TiW7 (space group Cmmm, #65)
functional: EAM (force field)
mean atomic volume: 16.1 Å³/atom

HfVSi2 (space group Pmmm, #47)
functional: r2SCAN meta-GGA
mean atomic volume: 15.0 Å³/atom

ordered W0.5Mo0.5N (space group P3m1, #156), P3m1 configuration, 12% heteroatomic pairs
functional: PET-OMat-S (machine-learned potential)
mean atomic volume: 10.2 Å³/atom

CaPd2Ge2 (space group I4/mmm, #139)
functional: r2SCAN meta-GGA
mean atomic volume: 18.8 Å³/atom

Mg2ZnO3 (space group P63/mmc, #194)
functional: SevenNet-l3i5 (machine-learned potential)
mean atomic volume: 11.5 Å³/atom

B2 CoFe (space group Pm-3m), +0.8% uniaxial strain along [001]
functional: DFT-LDA
mean atomic volume: 10.6 Å³/atom
experiment: unstrained CoFe (Pm-3m): volume = 11.66 Å³/atom (diffraction)

Tl4V2O7 (space group P-3m1), +1% uniaxial strain along [1-100]
functional: PET-MAD-S 1.6 (machine-learned potential)
mean atomic volume: 18.4 Å³/atom
experiment: unstrained Tl4V2O7 (P-3m1): volume = 18.17 Å³/atom (293 K, diffraction)

Ag2CuSn (space group P21/m, #11), +1% isotropic strain within the (001) plane
functional: PET-MAD-S 1.6 (machine-learned potential)
mean atomic volume: 17.4 Å³/atom

MgAl2SiO6 (space group P-6m2, #187), at 3 gigapascals
functional: PBE+rVV10L
mean atomic volume: 9.5 Å³/atom

Ge2SiC (space group P3m1), +1.5% biaxial strain in the (0001) plane
functional: GFN1-xTB (tight binding)
mean atomic volume: 18.6 Å³/atom

SnSi3O8 (space group C2), at 10 GPa
functional: SevenNet-0+D3(BJ) (machine-learned potential)
mean atomic volume: 11.2 Å³/atom

HfZrNbN3 (space group I4mm, #107), +3% isotropic strain within the (001) plane
functional: DFT (PBE)
mean atomic volume: 12.1 Å³/atom

Al2NP (space group P3m1, #156)
functional: PET-MAD-S 1.6 (machine-learned potential)
mean atomic volume: 14.9 Å³/atom

open-framework Si (Si24)
functional: SCC-DFTB (tight binding)
mean atomic volume: 22.0 Å³/atom
experiment: Si (Fd-3m): volume = 20.02 Å³/atom (300 K, diffraction)

LiAuTaCl6 (space group R3), at 1 GPa
functional: DFT-LDA
mean atomic volume: 20.2 Å³/atom

ordered SrTi0.5Hf0.5O3 (space group P4/mmm, #123)
functional: MACE-MPA-0 (machine-learned potential)
mean atomic volume: 13.2 Å³/atom